First-principles data

We ran HSE06@PBE on a neutral carbon-on-silicon antisite in wurtzite silicon carbide (supercell of 36 atoms) and found that its computed largest energy gap near the Fermi level is 3.182 eV and its computed E_LUMO − E_HOMO is 3.182 eV. In experiments on undoped SiC (2H, P63mc), the band gap is 3.2 eV.
When an atomically thin sheet of ReWS4 in Cm (thickness of 2 layers) is calculated with r2SCAN+rVV10, the density of states within about 0.2 eV of the Fermi energy is 0.427 states/eV per atom.
We ran GGA-PBEsol on the (110) surface plane of B2 FeCo in Pm-3m (4.0 Å thin film) and found that its E_surf is 2.60 J/m^2.
We ran PET-OMAD-S (machine-learned potential) on Ga2AlAs2Sb in Imm2 and found that its lowest Γ-point phonon frequency excluding acoustic modes (imaginary reported as negative) is 63.43 cm^-1.
When HfCoNiSi2 in I-4m2 is calculated with GGA-PBE, the cell volume per atom is 13.5 Å³/atom.
We ran GGA-PBE on a substitutional hafnium dopant in alpha-zirconium in P63/mmc (4.17% Hf substitution) and found that its density of states within about 0.4 eV of the Fermi energy is 1.099 states/eV per atom.
We ran GGA-PBEsol on the (11-20) surface plane of SnSi2CGe2 in P3m1 (5.7 Å thin film) and found that its average nearest-neighbour interatomic distance is 2.190 Å, its film thickness measured between the outermost atomic centers is 4.818 Å and its shortest interatomic distance is 1.792 Å.
We ran GGA-PBE on a sheet of CrTaSe4 in Pmn21 (2 layers) and found that its net magnetic moment μ is 0.46 μB per atom.
We ran GGA-PBEsol on InAlTl2Se4 in I-42m and found that its cell volume per atom is 26.1 Å³/atom.
When an atomically thin sheet of MoWO4 is calculated with HSE06@PBE, the electron affinity (EA) is 4.88 eV.
When Cd2ZnF2Br4 in I4/mmm is calculated with GGA-PBEsol, the electron effective mass m* is 0.26 m0.
When arsenic replacing sulfur (site 2 of 3) in Cd4S3Te in P3m1 (1 out of 12) is calculated with WC (remark: doubtful: the moment doesn't fit the electron count, so bands are partly filled on this k-mesh), the total magnetic moment per cell is 0.552 μB and the maximum spin magnetic moment on a single atom is 0.088 μB.
We ran GGA-PBEsol on MoHfN2 in P-6m2 and found that its heat of formation is -0.99 eV per atom.
When a neutral Ga vacancy in GaAl2BN4 in Aem2 (32-atom cell) is calculated with GGA-PBE, the total magnetic moment per cell is 3.001 μB and the maximum spin magnetic moment on a single atom is 0.468 μB.
When a neutral S vacancy (3-fold site) in InAlS3 in P63/mmc (30-atom cell, from the pure elements) is calculated with GGA-PBEsol, the formation enthalpy is 3.07 eV.
When neutral oxygen at an interstitial site in Hf8N5 in P-4m2 (supercell of 26 atoms) is calculated with r2SCAN+rVV10, the density of states within about 0.4 eV of the Fermi energy is 0.417 states/eV per atom.
When a neutral W vacancy in WAl5 in P6322 (48-atom cell) is calculated with r²SCAN, the mean radial shift ⟨Δr⟩ of the defect's first neighbours (negative if inward) is 0.001 Å and the largest atomic shift in the host crystal is 0.059 Å.
We ran revPBE+D3(BJ) on a neutral silicon interstitial in ZnSiN2 (zinc silicon nitride) in P3m1 (-0.75% biaxial strain in the (0001) plane of the ordered structure, 36-atom supercell, referenced to the pure elements) (remark: doubtful: it includes the strain energy of another functional's geometry) and found that its formation enthalpy is 3.27 eV.
When the (10-10) surface plane of ZrN (zirconium mononitride) in P63/mmc (5.5 Å thin film) is calculated with r²SCAN, the density of states within about 0.2 eV of the Fermi energy is 0.231 states/eV per atom.
We ran GGA-PBE on the (11-20) surface plane of PdCo in P-6m2 (9.3 Å thin film) and found that its density of states within about 0.2 eV of the Fermi energy is 1.200 states/eV per atom, its near-EF spin polarization is -79.51 % and its maximum spin magnetic moment on a single atom is 2.018 μB.
We ran GGA-PBEsol on the (110) surface of TlAs in F-43m (11.2 Å film) and found that its electron affinity (EA) is 4.50 eV.
We ran PET-MAD-S 1.6 (machine-learned potential) on V substituting for Ti in TiW7 in P2/m (1 in 4) and found that its ΔE_sub is 0.08 eV.
When the (010) surface of Ta2O5 in Pmmn (19.5 Å film) is calculated with r2SCAN+rVV10, the computed minimum direct band gap is 2.384 eV. Measurements on bulk Ta2O5 (Amm2) find a band gap of 4.0 eV (powder, diffuse reflectance).
When a neutral Cu vacancy in L11 PtCu in R-3m (32-atom cell, Pt-rich) is calculated with PET-OMat-S (machine-learned potential), the formation enthalpy is 0.77 eV.